## monoclinic Ge₃N₈Si₂Sn in Pm, under uniaxial strain of +1.6% in the [100] direction
PBEsol results
unit-cell edge length a: 8.153 Å
unit-cell edge length b: 3.071 Å
lattice parameter c: 8.035 Å
density: 4.821 g/cm3
average nearest-neighbor distance: 1.801 Å
minimum first-shell coordination distance d_min of Si: 1.739 Å

## hexagonal MoTe₄Ti in P6̄m2, under uniaxial strain of -1% in the [11̄00] direction
rev-vdW-DF2 results
calculated band gap E_g: 0.0 eV

## orthorhombic FeHO₂ in Pmn2₁, (001) biaxial strain, ε_∥ = +2.4%, ε_⊥ = 0
SevenNet-l3i5 (machine-learned potential) results
strain-induced change in total energy: 10.03 meV per atom
half-trace of the in-plane stress tensor (compression negative): 7.460 GPa

## CdHgS2 in R3m, on the lattice of MgHgS2
r2SCAN results
average electron effective mass: 0.07 mₑ

## RuCu in P-6m2
PBEsol results
mean density of states in a window of roughly ±0.2 eV centred on E_F: 1.228 states/eV per atom
average Fermi velocity: 3.709 10⁵ m/s

## GaSbSe3, sheet, on the lattice of InSbSe3
AM05 results
mean density of states in a window of roughly ±0.2 eV centred on E_F: 0.300 states/eV per atom

## buetschliite (C₂CaK₂O₆), -1.5% isotropic strain within the (0001) plane
PBE results
strain along the (0001) plane normal: 1.571 %

## orthorhombic GeNiRuSi in Pmn2₁, under uniaxial strain of -2% in the [100] direction
PBEsol results
strain-induced change in total energy: 3.219 meV per atom
stress along the uniaxial loading direction (positive for tension): -3.819 GPa

## trigonal Cu₂GaInO₄ in P3̄m1, +0.8% isotropic strain within the (101̄0) plane
HSE03 results
calculated band gap E_g: 1.4 eV

## Na3Ag2 in P4/mmm, at 2 GPa
PBEsol results
relative volume variation: -8.951 %

## trigonal CdSSeZn in P3m1
TASK results
average electron effective mass: 0.20 mₑ

## tetragonal In in I4₁/amd
rev-vdW-DF2 results
mean density of states in a window of roughly ±0.2 eV centred on E_F: 0.569 states/eV per atom

## trigonal As₂Mn₂Sr in P3̄m1, +1% isotropic strain within the (0001) plane
PBEsol results
remark: not the ground state
mean density of states in a window of roughly ±0.2 eV centred on E_F: 0.802 states/eV per atom
DOS spin polarization near E_F: -21.32 %
maximum local spin moment: 2.456 Bohr magnetons
strain-induced change in total energy: 1.234 meV per atom
half-trace of the in-plane stress tensor (compression negative): 1.117 GPa
experimental value: unstrained As2Mn2Sr (trigonal CaAl2Si2-type, P-3m1): ordered moment = 3.6 μB (for Mn, neutron diffraction)

## monoclinic O₂PbSn in Cm
LDA results
volume per atom: 17 Å^3/atom

## tetragonal CrHf₂N₅Nb₂ in I4/mmm, (001) biaxial strain, ε_∥ = +2.4%, ε_⊥ = 0
LDA results
mean density of states in a window of roughly ±0.2 eV centred on E_F: 0.446 states/eV per atom
DOS spin polarization near E_F: 1.80 %
maximum local spin moment: 2.150 Bohr magnetons

## Pb2HfZrO6 in I4/m
SevenNet-0 (machine-learned potential) results
E_form: -2.5 eV atom⁻¹

## MgO in Fm-3m, at 4.5 GPa
PBE results
volume per atom: 9 Å^3/atom
experimental value: MgO (Fm-3m) at ambient pressure: volume = 9.35 Å³/atom (300 K, diffraction)

## antifluorite Li₂Se
PBE+D3(BJ) results
volume per atom: 17 Å^3/atom
experimental value: volume = 18.05 Å³/atom (diffraction)

## Ruddlesden–Popper Li₂O₇SrTa₂ in I4/mmm
r2SCAN results
volume per atom: 12 Å^3/atom
experimental value: volume = 11.83 Å³/atom (diffraction)

## tetragonal Cd₃Pb₃S₂Se₄ in P4mm
PBE results
E_form: -0.5 eV atom⁻¹

## TiSi3O8 in C2
PBE results
volume per atom: 16 Å^3/atom

## orthorhombic O₅TiW in Pmn2₁, +0.5% isotropic strain within the (001) plane
PBE results
d_max from W to its first coordination shell: 2.204 Å
strain along the (001) plane normal: -0.408 %

## cubic Ga₂LaO₆Y in Fm3̄m
MACE-MPA-0 (machine-learned potential) results
shear modulus (VRH average): 96.86 GPa
VRH Young's modulus: 248.2 GPa
second-order elastic constant C11: 315.9 GPa
second-order elastic constant C12: 125.9 GPa
second-order elastic constant C44: 98.11 GPa

## monoclinic GeHfO₈Si₂ in C2
r2SCAN results
E_form: -2.8 eV atom⁻¹

## rhombohedral AlGaO₃ in R32, +4.5% shear, axes [112̄0] and [11̄00]
PBEsol results
average electron effective mass: 0.31 mₑ

## WHfS2Se2 in P3m1
r2SCAN+D3(BJ) results
mean density of states in a window of roughly ±0.2 eV centred on E_F: 0.139 states/eV per atom

## rhombohedral Mn₂O₆TiZr in R3
PBEsol results
remark: not the ground state
maximum local spin moment: 3.945 Bohr magnetons

## tetragonal Al₄CuNi in P4/mmm
PBEsol results
volume per atom: 15 Å^3/atom

## hexagonal O₂Si in P6₂22, P = 2.5 GPa
LDA results
volume per atom: 13 Å^3/atom
experimental value: O2Si (P6222) at ambient pressure: volume = 13.23 Å³/atom (diffraction)

## tetragonal FeMnSn₄ in I422
PBE results
total magnetic moment per atom: 0.7 Bohr magnetons per atom

## rhombohedral Li₂NbO₆Ta in R3̄, under uniaxial strain of +0.75% in the [0001] direction
SevenNet-l3i5 (machine-learned potential) results
volume per atom: 11 Å^3/atom

## trigonal Al₂InP₃ in P3m1, -2.4% isotropic strain within the (0001) plane
PBE results
calculated band gap E_g: 1.0 eV